According to GGA-PBE, HfZrSiN₃ (space group P3m1) has a theoretical E_g of 0.00 eV. According to HSE06@PBE, a two-dimensional structure of ordered WSe₁.₅S₀.₅ (isotropic in-plane strain of +4.8%) has a theoretical E_g of 1.29 eV. According to WC, Sr₂ZrRuO₆ (space group Amm2) (at p = 2 GPa) has a theoretical E_g of 0.00 eV. At the GGA-PBE level, Y2HfTiO7 (space group Cm) (-3% biaxial strain in the (010) plane) shows a theoretical E_g of 4.12 eV. At the PBE0@PBE level, ordered Hf₀.₅Zr₀.₅SiO₄ (space group I-4m2) (-0.8% (001) biaxial strain) shows a theoretical E_g of 7.62 eV. At the GLLB-SC level, MgZn5S6 (space group Cm) (at 2 GPa) shows a theoretical E_g of 3.92 eV. At the GGA-PBEsol level, BaAg₅ (space group P6/mmm) (-1.6% (0001) biaxial strain) shows a theoretical E_g of 0.00 eV. According to rSCAN, monteponite (CdO) (remark: doubtful: the gap is so narrow that the bands may be crossed or inverted) has a theoretical E_g of 0.08 eV. Experimentally, it has an optical gap of 2.2 eV. At the LDA level, GeBi₃SbTe₇ (space group P3m1) shows a theoretical E_g of 0.23 eV. At the HSE06@PBE level, ordered Ga₀.₆₂₅Al₀.₃₇₅Te (space group P3m1) shows a theoretical E_g of 0.82 eV. According to GGA-PBEsol, corundum-type In2O3 (space group R-3c) (-3% uniaxial strain along [0001]) has a theoretical E_g of 1.14 eV. As measured, unstrained In2O3 (corundum (α), R-3c) has an optical gap of 3.7 eV. According to HSE06@PBE, Zr2RhAuSn2 (space group R3m) has a theoretical E_g of 1.05 eV. At the GW (G0W0@PBE) level, h-BN shows a theoretical E_g of 5.08 eV. As measured, BN (P63/mmc) has a band gap of 6.08 eV (hexagonal layered, two-photon excitation spectroscopy). According to HSE06@PBE, Ag₂Ge₂O₃ (space group R-3m) (at p = 1.5 GPa) has a theoretical E_g of 2.09 eV. According to GGA-PBE, Mn₂NiZn (space group P4/mmm) (-1% strain applied along the [100] axis) has a theoretical E_g of 0.00 eV. At the PBE+D3(BJ) level, InTaAs2I2 (space group Pm) (at 1 GPa) (remark: doubtful: the gap is so narrow that the bands may be crossed or inverted) shows a theoretical E_g of 0.03 eV. At the GGA-PBE level, MgCuZn2O4 (space group P-42m) shows a theoretical E_g of 0.00 eV. At the GGA-PBEsol level, Lu (space group P63/mmc) (+1% biaxial strain in the (0001) plane) shows a theoretical E_g of 0.00 eV. Experiment gives unstrained Lu (P63/mmc) a band gap of 0 eV (a metal, no gap). According to GGA-PBEsol, Sc₂ZnSnO₆ (space group P-6m2) (at p = 4 GPa) has a theoretical E_g of 0.35 eV. At the LDA level, Pd2AgCu (space group Fm-3m) shows a theoretical E_g of 0.00 eV. At the GGA-PBEsol level, Ca₃In (space group Fm-3m) (+1% (001) biaxial strain) shows a theoretical E_g of 0.00 eV. At the HSE06 level, Cd₂BiAsTe₆ (space group P31m) shows a theoretical E_g of 0.00 eV. At the r2SCAN+D3(BJ) level, MgSn₅O₆ (space group P4mm) shows a theoretical E_g of 0.60 eV. At the revTPSS level, Ca₅CdO₆ (space group Cm) (+1.5% strain applied along the [100] axis) shows a theoretical E_g of 2.40 eV. According to HSEsol, HfGeO4 (space group Cmmm) (+3.6% shear strain between [001] and [100]) has a theoretical E_g of 3.18 eV. At the PBE0@PBE level, Pb₂HfSnO₆ (space group Fm-3m) shows a theoretical E_g of 4.68 eV. At the PBE0@PBE level, Sr₄SiIBr₃ (space group P-43m) shows a theoretical E_g of 1.33 eV. At the HSE06 level, CsRbMnH6 (space group F-43m) (on the lattice of CsKMnH6) (remark: doubtful: the step to a band edge, which was taken from another method's bands, may not hold here) shows a theoretical E_g of 4.38 eV. At the GGA-PBEsol level, Ti₂CuAl (space group Pmmm) shows a theoretical E_g of 0.00 eV. At the GGA-PBEsol level, ordered GaSb₀.₅As₀.₅ (space group P3m1) (P3m1-type order, 38% pairs of dissimilar atoms) shows a theoretical E_g of 0.00 eV. Measurements on GaSb0.5As0.5 (alloy, F-43m) find a band gap of 0.81 eV. According to GGA-PBEsol, FeCoNi₂ (space group Pmma) (+1.6% (001) biaxial strain) has a theoretical E_g of 0.00 eV. According to HSE06@PBE, Zn5Ge3O8 (space group Cm) (at 1 GPa) has a theoretical E_g of 1.28 eV.